First-principles data

When L12 NpGa3 is calculated with r2SCAN, the largest spin moment on one atom is 3.562 μB. In the lab, NpGa3 (Pm-3m) shows an ordered moment of 1.5 μB (for Np, Mössbauer spectroscopy).
We ran HSE06 on rhombohedral vanadium sesquioxide (at 6 GPa) and found that its largest spin moment on one atom is 1.894 μB. When V2O3 (R-3c) at ambient pressure is measured, the ordered moment is 1.2 μB (for V).
We ran r2SCAN on rubidium zinc chromium fluoride (RbZnCrF6) (No. 149) and found that its largest spin moment on one atom is 2.856 μB.
When chromium rhodium sulfide (CrRh2S4) (No. 227) is calculated with r2SCAN, the largest spin moment on one atom is 2.985 μB.
We ran optB88-vdW on C6H6Cl6FeO9Ru2 (No. 2) (at 1 GPa) and found that its largest spin moment on one atom is 3.520 μB.
When ordered CrSeCl0.5I0.5 (No. 25) (+1% biaxial strain in the (001) plane) is calculated with HSE12s, the largest spin moment on one atom is 3.204 μB.
When Li2EuGeS4 (No. 121) (+1.5% biaxial strain in the (100) plane) is calculated with r2SCAN, the largest spin moment on one atom is 6.551 μB.
We ran MS1 on TiRhCoGe (R3m) and found that its largest spin moment on one atom is 1.564 μB.
When potassium oxopentachloromolybdate(V) (No. 107) is calculated with revTPSS, the largest spin moment on one atom is 0.846 μB.
When Fe3N (P6322) (spins up-up-down-down) is calculated with AM05, the largest spin moment on one atom is 1.744 μB and the energy relative to the parallel start is 79.26 meV per Fe atom. Measurements on Fe3N (P6322) find an ordered moment of 2.2 μB (powder, for Fe, 4.2 K, time-of-flight neutron diffraction).
When TiMnO3-II (at 5 GPa) is calculated with r2SCAN, the largest spin moment on one atom is 4.410 μB. In experiments on TiMnO3 (R3c) at ambient pressure, the ordered moment is 3.9 μB (for Mn, 2 K, neutron diffraction).
When ruthenium titanium oxide (RuTi2O6) (No. 149) (-0.75% biaxial strain in the (0001) plane) is calculated with HSE06, the largest spin moment on one atom is 1.435 μB.
When copper metasilicate (No. 51) (-1.6% biaxial strain in the (001) plane) is calculated with rev-vdW-DF2 (remark: not the ground state), the largest spin moment on one atom is 0.632 μB, the energy relative to the unstrained cell is 3.392 meV/atom and the mean in-plane stress, positive in tension is -2.785 GPa.
When double perovskite Ba2NiMoO6 is calculated with PBEsol+U+SOC, the largest spin moment on one atom is 1.806 μB and the largest orbital moment on one atom, in size is 0.201 μB. Measurements on it find an ordered moment of 2.04 μB (for Ni, neutron powder diffraction).
We ran RS-DDH on rubidium iron fluoride (RbFeF6) (No. 148) and found that its largest spin moment on one atom is 2.845 μB.
When cesium lithium iron sulfide (CsLiFeS2) (No. 67) (spins up-up-down) is calculated with r2SCAN, the largest spin moment on one atom is 3.244 μB and the energy relative to the parallel start is 154.2 meV per Fe atom.
When lithium barium chromium oxide (Li2BaCrO4) (No. 121) (spins up-up-down-down) is calculated with r2SCAN, the largest spin moment on one atom is 1.508 μB and the energy relative to the parallel start is -0.542 meV per Cr atom.
We ran PBE0-1/3 on Mo2Br7Cl (Cm) and found that its largest spin moment on one atom is 0.793 μB.
We ran optB86b-vdW on C10H2CuF12O4 (No. 2) (at 3 GPa) and found that its largest spin moment on one atom is 0.564 μB.
When La3NdTe4Cl4 (No. 42) is calculated with PBEsol, the largest spin moment on one atom is 3.020 μB.
When C14H24N2NiO15P4 (No. 15) (at 0.5 GPa) is calculated with LDA, the largest spin moment on one atom is 1.520 μB.
We ran HSE12 on ferric arsenate (No. 88) (at 6 GPa) and found that its largest spin moment on one atom is 4.280 μB. When FeAsO4 (P21/c) at ambient pressure is measured, the ordered moment is 4.01 μB (for Fe, 4.2 K, time-of-flight neutron powder diffraction).
We ran HSE06 on Na2MnF6 (P-31m) (spins alternating (0001) planes) and found that its largest spin moment on one atom is 2.662 μB and its energy relative to the ferromagnetic start is -0.06 meV per Mn atom.
We ran HSE03 on gadolinium cuprate (No. 139) (-2.4% uniaxial strain along [100]) and found that its largest spin moment on one atom is 6.841 μB.